crystal	symmetry	lab value	theory	result
Cu(AsF6)F	Imma	-	r2SCAN meta-GGA	largest spin magnetic moment in an atom-centered sphere 0.75 μB; splitting between spin-up and spin-down bands averaged over the top 1 eV of filled states 0.005 eV; mean spin splitting ⟨ΔE_s⟩ of the empty bands (lowest 1 eV) 0.019 eV; min E(other magnetic orders) − min E(altermagnetic orders) -0.1 meV per magnetic atom
Co7(HPO4)4(PO4)2	P-1	-	r2SCAN+U	largest spin magnetic moment in an atom-centered sphere 2.65 μB
RbMn2Cl5	Cmcm	-	r2SCAN+U+rVV10	largest spin magnetic moment in an atom-centered sphere 4.45 μB; min E(other magnetic orders) − min E(altermagnetic orders) -9.3 meV per magnetic atom
TaMnRuPt	Pmmm	-	r2SCAN meta-GGA	largest spin magnetic moment in an atom-centered sphere 3.63 μB
SrLa2Cu2O6	I4/mmm	-	r2SCAN+U	largest spin magnetic moment in an atom-centered sphere 0.58 μB
Cr4Al8Si3	P-1	-	r2SCAN meta-GGA	largest spin magnetic moment in an atom-centered sphere 2.00 μB
BaNiSe2	P4/nmm	-	r2SCAN meta-GGA	largest spin magnetic moment in an atom-centered sphere 0.95 μB
Gd2NiRhB2N2	P-4m2	-	r2SCAN meta-GGA	largest spin magnetic moment in an atom-centered sphere 6.89 μB; min E(other magnetic orders) − min E(altermagnetic orders) -3.0 meV per magnetic atom
CuCoF7	Imma	-	r2SCAN+U	largest spin magnetic moment in an atom-centered sphere 2.29 μB; splitting between spin-up and spin-down bands averaged over the top 1 eV of filled states 0.033 eV; mean spin splitting ⟨ΔE_s⟩ of the empty bands (lowest 1 eV) 0.061 eV; min E(other magnetic orders) − min E(altermagnetic orders) 1.6 meV per magnetic atom
Cu2Br3Cl	C2/m	-	r2SCAN+U+rVV10	largest spin magnetic moment in an atom-centered sphere 0.52 μB
Y2FeCo2	Immm	-	r2SCAN meta-GGA	largest spin magnetic moment in an atom-centered sphere 2.78 μB
BaZnCo2F8	P-1	-	r2SCAN+U	largest spin magnetic moment in an atom-centered sphere 2.58 μB
AgCu2RuF8	P-1	-	r2SCAN+U	largest spin magnetic moment in an atom-centered sphere 0.74 μB
Cu3(SeO3)2Br2	C2/m	-	r2SCAN+U+rVV10	largest spin magnetic moment in an atom-centered sphere 0.66 μB
manganese cordierite Mn2Al4Si5O18	-	-	r2SCAN+U	largest spin magnetic moment in an atom-centered sphere 4.31 μB; min E(other magnetic orders) − min E(altermagnetic orders) -0.1 meV per magnetic atom
Sc4Mn2Zn3C3	C2/c	-	r2SCAN meta-GGA	largest spin magnetic moment in an atom-centered sphere 2.60 μB; min E(other magnetic orders) − min E(altermagnetic orders) -265 meV per magnetic atom
CaMn2P2	P-3m1	ordered moment = 4.2 μB (single crystal, for Mn, 6 K, single-crystal neutron diffraction)	r2SCAN meta-GGA	largest spin magnetic moment in an atom-centered sphere 3.84 μB
CrCoIr3	P-1	-	r2SCAN meta-GGA	largest spin magnetic moment in an atom-centered sphere 2.26 μB
La2VN3	Immm	-	r2SCAN meta-GGA	largest spin magnetic moment in an atom-centered sphere 0.44 μB
VTe3	Cmcm	-	r2SCAN+rVV10	largest spin magnetic moment in an atom-centered sphere 1.06 μB
Tl3Bi2NpTe6	C2/m	-	r2SCAN+rVV10	largest spin magnetic moment in an atom-centered sphere 3.84 μB
Ti2FeIr2CuIn2	P-4m2	-	r2SCAN meta-GGA	largest spin magnetic moment in an atom-centered sphere 2.60 μB
Y2FeIrAl4	Amm2	-	r2SCAN meta-GGA	largest spin magnetic moment in an atom-centered sphere 2.29 μB
La2CoIr3P4	P-4m2	-	r2SCAN meta-GGA	largest spin magnetic moment in an atom-centered sphere 1.36 μB
Mn4Fe8GeSi3	R-3m	-	r2SCAN meta-GGA	largest spin magnetic moment in an atom-centered sphere 2.80 μB
Mn2IBr3	P-3m1	-	r2SCAN+U+rVV10	largest spin magnetic moment in an atom-centered sphere 4.58 μB
Na3Y2UTe6	C2/m	-	r2SCAN+rVV10	largest spin magnetic moment in an atom-centered sphere 2.80 μB
MoMn4Al	F-43m	-	r2SCAN meta-GGA	largest spin magnetic moment in an atom-centered sphere 2.63 μB; min E(other magnetic orders) − min E(altermagnetic orders) -24 meV per magnetic atom
V2PtN	P63/mmc	-	r2SCAN meta-GGA	largest spin magnetic moment in an atom-centered sphere 0.43 μB
NiGeIrO6	P-31c	-	r2SCAN+U	largest spin magnetic moment in an atom-centered sphere 1.70 μB; min E(other magnetic orders) − min E(altermagnetic orders) -50 meV per magnetic atom
Ca5CrN5	Pbcm	-	r2SCAN meta-GGA	largest spin magnetic moment in an atom-centered sphere 0.73 μB; splitting between spin-up and spin-down bands averaged over the top 1 eV of filled states 0.001 eV; mean spin splitting ⟨ΔE_s⟩ of the empty bands (lowest 1 eV) 0.008 eV; min E(other magnetic orders) − min E(altermagnetic orders) 0.4 meV per magnetic atom
Hf3VMn8	P3m1	-	r2SCAN meta-GGA	largest spin magnetic moment in an atom-centered sphere 3.18 μB